A disordered solid solution of AgGa0.5Al0.5Se2 (I-42d, no. 122) was studied in HSE06, where its computed band-gap energy equals 1.81 eV.
Within r2SCAN on a learned potential's paths, Al migration by the interstitial mechanism in Mn2Al9 (P21/c) (path: the easiest) is found to have an activation barrier for hopping of 0.13 eV.
Within r2SCAN, a dilute Sb dopant in orthorhombic CaPdIn (Pnma, no. 62) (remark: it replaces In) is found to have a solution energy referenced to the solute chemical potential at saturation of 0.48 eV and a ΔV of 0.3 Å³ per solute atom.
N replacing O (N(O)) in monoclinic V2O3(SeO3)2 (P2_1/c, no. 14) (Wyckoff position 4e at (0.06, 0.54, 0.84)) was studied in r2SCAN+rVV10 with HSE06 band edges (remark: further charges may be stable), where its (+2/+3) triple donor level above the valence band equals 0.27 eV, its (+2/+3) triple donor level below the conduction band equals 3.03 eV, its (+1/+2) double donor level above the valence band equals 1.56 eV, its (+1/+2) double donor level below the conduction band equals 1.74 eV, its (-1/+1) transition level above the valence band equals 1.91 eV and its (-1/+1) transition level below the conduction band equals 1.39 eV.
Within RPA+ on r2SCAN's orbitals, diffusion of the La(Al)-V(Al) complex in wurtzite aluminum nitride (triply negative) (remark: this method missed its lab check) is found to have a ΔE_m for migration in the (0 0 1) plane of 3.22 eV.
Within HSE06, interstitial H in Mg5CdS6 (C2/m) is found to have a (-1/+1) transition level above the valence band of 2.53 eV and a (-1/+1) transition level below the conduction band of 0.53 eV.
A self-trapped hole in RbAuSe (Cmcm) was studied in r2SCAN+rVV10 (remark: no self-trapped carrier was found), where its E_trap equals 0.00 eV.
Within r2SCAN, Ni3Tl2S2 (R-3m) is found to have a density of states at the Fermi energy including spin-orbit interaction of 0.50 per eV per atom.
Within r2SCAN with HSE06 band edges, O replacing P (O(P)) in cubic Ga3AlP4 (P-43m, no. 215) is found to have a (0/+1) donor level above the valence band of 1.25 eV, a (0/+1) donor level below the conduction band of 1.05 eV, a (-1/0) acceptor level above the valence band of 1.66 eV and a (-1/0) acceptor level below the conduction band of 0.64 eV.
Si replacing Al (Si(Al)) in tetragonal Ag2AlBSe4 (I-4, no. 82) was studied in HSE06, where its (-1/+1) transition level above the valence band equals 1.83 eV and its (-1/+1) transition level below the conduction band equals 0.54 eV.
Be on Si's site in alpha-Si3N4 (P31c) (site 6c at 0.09 0.83 0.29) was studied in r2SCAN with HSE06 band edges (remark: further charges may be stable), where its no. of unpaired e⁻ (charge 0) equals 2, its no. of unpaired e⁻ (charge -1) equals 1 and its no. of unpaired e⁻ (charge -2) equals 0.00.
A neutral vacancy on the Cr sublattice (V(Cr)) in orthorhombic Sc2Cr4Si5 (Ibam, no. 72) (8g site at (0, 0.31, 0.25), under Cr-rich conditions) was studied in r2SCAN, where its formation energy before relaxation equals 1.70 eV and its change in net magnetic moment equals 0.8 μB.
Sb replacing Ge (Sb(Ge)) in tetragonal Hf3GeO8 (I-42m, no. 121) was studied in r2SCAN with HSE06 band edges, where its emission bandwidth at 300 K for hole capture by a center of charge -1 equals 0.71 eV.
Within r2SCAN+U, a disordered solid solution of BaMo0.5Zr0.5(PO4)2 (P-1, no. 2) is found to have a mixing enthalpy of 1.5 meV atom⁻¹, an interaction parameter Ω of 0.073 eV per shared site, a ρ of 3.98 g/cc and an excess volume relative to Vegard's law of 0.0 %.
Within r2SCAN, the (001) face of monoclinic Ti8C4O3 (C2/m, no. 12) (outermost layer Ti4CO2, subsurface Ti4C3O) is found to have a vacuum work function of 2.94 eV.
Within r2SCAN, the (111) face of cubic Co2NbSn (Fm-3m, no. 225) (outermost layer Nb, subsurface Co and, on the other side, outermost layer Co, subsurface Sn) is found to have a mean specific surface energy of 2.15 J m⁻² and a mean direction-averaged surface stress (tensile positive) of 1.6 N/m.
The (001) surface of CaCr2O4 (Pnma) (ending in O over CaO, from the bulk band edges) was studied in r2SCAN+U, where its E_vac − E_CBM equals 2.32 eV.
Within r2SCAN+rVV10, a neutral Ga vacancy in Ca2PdGa (R3m) (Ga-rich) is found to have a formation energy before relaxation of 1.55 eV.
Within r2SCAN+rVV10, rhombohedral Ag2OsBr6 (R-3, no. 148) is found to have an electron affinity of the monolayer of 5.74 eV, a vertical distance between the top and bottom atoms of a layer of 2.96 Å, an interlayer distance in the bulk crystal of 5.79 Å and a minimum interatomic separation between neighbouring layers of 3.69 Å.
A disordered solid solution of Mn0.5Ni0.5WO4 (P2/c, no. 13) was studied in r2SCAN+U, where its mean magnitude of m_s(Mn) inside atomic spheres equals 4.14 μB and its mean magnitude of m_s(Ni) inside atomic spheres equals 1.71 μB.
Within r2SCAN with HSE06 band edges, a vacancy on the P sublattice (V(P)) in monoclinic cadmium tetraphosphide (P2_1/c, no. 14) (4e (0.4, 0.6, 0.1), under optimal growth conditions for forming this defect) (remark: further charges may be stable) is found to have a formation energy (E_F = E_g/2) of 0.96 eV.
The (110) surface of Y2Pd2In (P4/mbm) (ending in half a plane of Y over Pd) was studied in r2SCAN, where its vacuum work function equals 3.51 eV.
Within r2SCAN, a pair made of Sn replacing Ga and Mg replacing Ga (Sn(Ga)–Mg(Ga)) in monoclinic gallium(III) oxide is found to have a pairing energy ((Mg(Ga)–Sn(Ga)) (q = +1) from Mg(Ga) (q = 0) + Sn(Ga) (q = +1), energy cost of separating the pair) of 0.17 eV and a pairing energy ((Mg(Ga)–Sn(Ga)) (q = 0) from Mg(Ga) (q = -1) + Sn(Ga) (q = +1), energy cost of separating the pair) of 0.47 eV.
Si replacing P (Si(P)) in triclinic NaP15 (P-1, no. 2) (Wyckoff position 2i (0.34, 0.69, 0.93)) was studied in r2SCAN+rVV10 with HSE06 band edges (remark: further charges may be stable), where its zero-phonon line energy E_ZPL for capture of an electron by the defect with charge 0 equals 1.11 eV, its Franck–Condon shift for electron capture at charge 0 equals 0.26 eV, its avg. phonon energy (e⁻ capture at q = 0) equals 26 meV, its lower limit on the Huang–Rhys factor for electron capture by a center of charge 0 equals 10.2, its classical barrier for nonradiative electron capture in the 0 charge state equals 0.69 eV and its E_em (radiative e⁻ capture, initial charge 0) equals 0.85 eV.
Within r2SCAN with HSE06 band edges, a vacancy on the Li sublattice (V(Li)) in rhombohedral lithium hexafluoroantimonate(V) (R-3, no. 148) (remark: further charges may be stable) is found to have a 300 K emission peak width (FWHM) for capture of a CBM electron by the 0 charge state of 0.89 eV.
F on O's site in PdSeO3 (P21/m) (site 4f at 0.3 0.54 0.29) was studied in r2SCAN+rVV10 with HSE06 band edges, where its no. of unpaired e⁻ (charge +1) equals 0.00, its no. of unpaired e⁻ (charge 0) equals 1 and its no. of unpaired e⁻ (charge -1) equals 0.00.
Within HSE06, W replacing Si (W(Si)) in 4H-silicon carbide (2a site at (0, 0, 0)) is found to have a (+1/+2) double donor level above the valence band of 1.01 eV, a (+1/+2) double donor level below the conduction band of 2.13 eV, a (0/+1) donor level above the valence band of 1.66 eV, a (0/+1) donor level below the conduction band of 1.48 eV, a (-1/0) acceptor level above the valence band of 3.13 eV and a (-1/0) acceptor level below the conduction band of 0.01 eV. Experimentally, SiC (4H, P63mc) has a defect level below the conduction band of 1.45 eV (for W, deep donor (+/0), approximate optical photoionization threshold, photo-induced absorption threshold).
Within r2SCAN, rock-salt YbS (Fm-3m) is found to have a computed band-gap energy of 0.00 eV. Measurements on it find a band gap of 1.3 eV.
Within r2SCAN, a dilute Mg dopant in ThSi2-type yttrium disilicide (I4_1/amd, no. 141) (remark: it replaces Si) is found to have a solution energy referenced to the solute chemical potential at saturation of 0.55 eV, a ΔV of 8.1 Å³ per solute atom and a maximum binding energy between the solute and a neighbouring vacancy of 0.21 eV.
Within r2SCAN, the (01-18) face of rhombohedral Ti4C3N (R-3m, no. 166) (outermost layer Ti4C3N, subsurface Ti4C3N) is found to have an out-of-plane displacement of outer carbon atoms (positive away from the slab centre) of 0.03 Å and an out-of-plane displacement of outer nitrogen atoms (positive away from the slab centre) of -0.05 Å.
Within r2SCAN, the (001) surface of Mg2Ta2O7 (P-1) (ending in half a plane of O over O and Mg) is found to have an out-of-plane displacement of outer oxygen atoms (positive away from the slab centre) of -0.41 Å.
Within r2SCAN+rVV10, the (01-12) face of rhombohedral MgMnIn4Se8 (R3m, no. 160) (outermost layer a half-occupied layer of Mg, subsurface Se and, on the other side, outermost layer a half-occupied layer of Mg, subsurface 2 Se) is found to have a mean specific surface energy of 0.56 J m⁻² and a mean direction-averaged surface stress (tensile positive) of 0.9 N/m.